Computed values

According to DFT-r2SCAN, Be2 N2 Zn1 (space group P-3m1) has a net spin moment of 0.00 Bohr magnetons per atom.
According to DFT-r2SCAN, Ta2Ru5IrB (space group P4/nmm) has a ΔEf of -0.46 eV per atom.
At the r²SCAN+U level, Fe2V2MoO11 (space group P3) shows a net spin moment of 0.00 Bohr magnetons per atom.
According to r²SCAN+U, strontium nickel niobate (Sr3NiNb2O9) (space group P-3m1) has a density ρ of 5.64 g/cm³ and a formation energy ΔEcp relative to the most competing phases of -26 meV/atom.
At the r²SCAN+U+rVV10 level, double perovskite Ca2CrSbO6 shows a maximum atomic magnetic moment μ_max of 2.43 Bohr magnetons, a spontaneous magnetization of 0.31 T and an E(lowest non-FM order) − E(FM) of 2 meV per magnetic atom. In experiments on Ca2CrSbO6 (P21/c), the ordered moment is 2.6 μB (for Cr, low-temperature neutron powder diffraction) and the saturation moment per atom is 0.236 μB (powder, 5 K, magnetometry).
At the DFT-r2SCAN level, AgRuF6 (space group P42/mcm) shows an atomic volume of 13.8 Å³ per atom.
According to r²SCAN+rVV10, F6 H2 Na1 O6 P3 (space group Cmc21) has a ΔEf of -2.38 eV per atom.
According to DFT-r2SCAN, aragonite calcium carbonate has a K0 of 77 GPa. Experiment gives CaCO3 (Pnma) a bulk modulus of 65.4 GPa (aragonite, powder, 298 K, high-pressure synchrotron X-ray diffraction).
According to r²SCAN0, cubic lithium cesium molybdate has a calculated smallest valence-to-conduction band separation at the same k-point of 7.45 eV, a density ρ of 3.23 g/cm³ and a formation energy ΔEcp relative to the most competing phases of 80 meV/atom. When it is measured, the optical gap is 4.2 eV (single crystal, optical absorption edge).
At the r²SCANh level, As3 Cl2 K1 O4 (space group P1) shows a calculated smallest valence-to-conduction band separation at the same k-point of 4.68 eV, a density ρ of 2.79 g/cm³ and a formation energy ΔEcp relative to the most competing phases of 72 meV/atom.
At the DFT-r2SCAN level, Fe7 H1 Rh1 (space group Pmm2) shows a density ρ of 8.24 g/cm³, a formation energy ΔEcp relative to the most competing phases of 13 meV/atom, a cohesive energy of the solid of 4.55 eV per atom and a N(EF) of 0.34 per eV per atom.
According to r²SCAN+U fit to orders, KCrO2 (space group R-3m) (transition: Néel) has a Curie–Weiss temperature ΘCW from exchange parameters fitted to magnetic orderings of -19 K. Measurements on it find a Curie-Weiss temperature of -160 K.
At the r²SCAN+rVV10 level, CsRbS (space group Pnma) shows a density ρ of 3.82 g/cm³, a formation energy ΔEcp relative to the most competing phases of -22 meV/atom and a cohesive energy of the solid of 2.84 eV per atom.
At the DFT-r2SCAN level, TiMnSn (space group Cmmm) shows a maximum atomic magnetic moment μ_max of 3.74 Bohr magnetons, a spontaneous magnetization of 0.54 T and a magnitude of the spin polarization at the Fermi level of 1 %.
At the r²SCAN+rVV10 level, Mn3CrTe4 (space group P63/mmc) shows a ΔEf of -0.48 eV per atom.
According to DFT-r2SCAN, Cs3 Cu6 O8 (space group P2/m) has a maximum atomic magnetic moment μ_max of 0.58 Bohr magnetons, a spontaneous magnetization of 0.00 T and an E(lowest non-FM order) − E(FM) of -3 meV per magnetic atom.